Simulation summary

LDA run on Cd5S4Te (R3m) finished: volume = 25.7 Å³/atom
r2SCAN run on α-cadmium diphosphide finished: volume = 23.3 Å³/atom [lab value: volume 23.07 Å³/atom (diffraction)]
MS-PBEl run on AgCa₂Si (Fm3̄m) finished: volume = 24.6 Å³/atom
LDA run on AsBi₃Ga₄ (R3m) finished: volume = 29.1 Å³/atom
r2SCAN run on LiNbO₆S (R3) finished: volume = 9.5 Å³/atom
HSE06 run on PtSn₂ (Pnnm) finished: volume = 23.2 Å³/atom [lab value: PtSn2 (Fm-3m): volume 22.19 Å³/atom (diffraction)]
PBEsol run on KNaCa2Br6 (R3) finished: volume = 32.4 Å³/atom
HSE06 run on CaInIrLa (Amm2) finished: volume = 27.1 Å³/atom
r²SCAN+rVV10 run on MnCo2Sn (Fm-3m), +1.5% uniaxial strain along [110] finished: volume = 13.1 Å³/atom [lab value: unstrained MnCo2Sn (Fm-3m): volume 13.57 Å³/atom (diffraction)]
GFN1-xTB (tight binding) run on B₂NP (P4̄m2), +2.4% equibiaxial strain in (110) finished: volume = 9.1 Å³/atom
HSE06 run on Al₆NbNi₄W (C2/m) finished: volume = 13.3 Å³/atom
MACE-MPA-0 (machine-learned potential) run on AgKO₂ (C2/m) finished: volume = 17.3 Å³/atom
r2SCAN run on ferroelectric lithium metaniobate, +2% equibiaxial strain in (0001) finished: volume = 10.9 Å³/atom [lab value: unstrained LiNbO3 (R3c): volume 10.62 Å³/atom (293 K, diffraction)]
vdW-DF2 run on As₂Li₃Y (P3̄m1) finished: volume = 18.6 Å³/atom
PBEsol run on Zn4TaNbN6 (C2) finished: volume = 12.2 Å³/atom
PET-OMat-S (machine-learned potential) run on Sn2Ge5C (Cmm2), +0.8% biaxial strain in the (100) plane finished: volume = 23.5 Å³/atom
GFN1-xTB (tight binding) run on GeSi₅ (Cmc2₁) finished: volume = 24.0 Å³/atom
PBEsol run on LuZn₆Zr (P6̄m2) finished: volume = 16.2 Å³/atom
r2SCAN run on ordered Hf₀.₇₅Ti₀.₂₅N (Pmmm) finished: volume = 11.2 Å³/atom
r2SCAN run on AlLaPdZn₂ (Imm2) finished: volume = 19.7 Å³/atom
r2SCAN run on S₂SeTeZn₄ (Cm) finished: volume = 22.5 Å³/atom
AM05 run on GaPd₃ (Pm3̄m) finished: volume = 14.4 Å³/atom
r²SCAN+rVV10+SOC run on Si5Ge3Sn2 (R3m) finished: volume = 23.4 Å³/atom
r²SCAN+D3(BJ) run on CdCl₆Cs₂Sr (Fm3̄m) finished: volume = 31.9 Å³/atom